First-principles data

compound & space group & case & experiment & theory & result \\
\hline
Rh2O3 & R-3c & - & Rh2O3 (phase not stated): formation enthalpy = -383 kJ/mol (298 K) & r²SCAN+U & ΔHf -0.98 eV per atom \\
Sr2Mn3Ti2O10 & Imm2 & - & - & r2SCAN & D_calc 5.07 g/cm3; formation energy with respect to competing phases 80 meV atom⁻¹; E_coh per atom 5.81 eV per atom; DOS(EF) 0.10 per eV per atom \\
Cu3Mn3O8 & C2/m & - & - & r2SCAN & site magnetic moment (max.) 2.72 Bohr magnetons; magnetisation μ0M 0.66 T; absolute spin polarisation at the Fermi level 100 %; min(E_non-FM) − EFM 13 meV per magnetic atom \\
Na6FeCl8 & Fm-3m & - & - & r²SCAN+U & calculated bandgap energy 3.30 eV \\
Ba2BiI & R-3m & - & - & r²SCAN+rVV10 & ΔHf -1.58 eV per atom \\
FrSrSb & P-6m2 & - & - & r²SCAN+rVV10 & ΔHf -0.70 eV per atom \\
La2MgNiO6 & R-3 & - & - & r2SCAN & atomic volume 11.4 A^3/atom \\
Ba3TiTc2O9 & Amm2 & - & - & r²SCAN+U & ΔHf -2.81 eV per atom \\
Ag4Zr3O8 & R-3m & - & - & PBE & magnetic moment per atom 0.00 μ_B/atom \\
Y3Bi4O8Cl5 & P4mm & - & - & r2SCAN & D_calc 6.59 g/cm3; formation energy with respect to competing phases 51 meV atom⁻¹; E_coh per atom 4.84 eV per atom \\
CeSnF7 & P2_1 & - & - & r²SCAN+U & D_calc 4.38 g/cm3; formation energy with respect to competing phases 6 meV atom⁻¹ \\
ilmenite-type magnesium metagermanate & - & - & - & G0W0 from r²SCAN & offset of the lowest direct bandgap above the fundamental bandgap in one-shot GW before excitonic corrections 0.13 eV \\
Ca4BiBr5 & Cmmm & - & - & r²SCAN+rVV10 & atomic volume 32.9 A^3/atom \\
Sc3In & Pmmn & - & Sc3In (hexagonal, P63/mmc): density = 4.38 g/cm³ & r2SCAN & D_calc 4.47 g/cm3; formation energy with respect to competing phases 36 meV atom⁻¹; E_coh per atom 3.97 eV per atom; DOS(EF) 0.66 per eV per atom \\
FeV2S6 & P-31m & no spin & - & r2SCAN & ΔHf -0.72 eV per atom \\
RhH2 & Fm-3m & - & - & r²SCANh & ΔHf -0.04 eV per atom \\
α-Ga2O3 & R-3c & - & smallest direct gap = 5.32 eV (corundum) & HSE06 & calculated minimum vertical gap between the valence and conduction bands 4.95 eV \\
Fe8Ge3O16 & Cm & - & - & r²SCAN+U & D_calc 5.24 g/cm3; formation energy with respect to competing phases 37 meV atom⁻¹ \\
Se (elemental selenium) & R-3 & - & - & PBE & magnetic moment per atom 0.00 μ_B/atom \\
TlSbTeSe & Pm & start: r²SCAN & - & G0W0 from r²SCAN & smallest direct energy gap from single-shot GW with r²SCAN orbitals and eigenvalues 0.78 eV; energy difference between the lowest direct and fundamental quasiparticle gaps (G₀W₀, r²SCAN starting point) 0.22 eV \\
NaFe2Ge2 & I4/mmm & - & - & PBE & ΔHf -0.02 eV per atom \\
orthoferrite EuFeO3 & Pnma & - & formation enthalpy = -1281 kJ/mol (compiled experimental thermochemistry) & r²SCAN+U & ΔHf -2.51 eV per atom \\
MgZn2P2 & P-3m1 & - & - & r²SCAN+rVV10 & magnetic moment per atom 0.00 μ_B/atom \\
Li2ZnO2 & R-3m & - & - & r2SCAN & ΔHf -1.71 eV per atom \\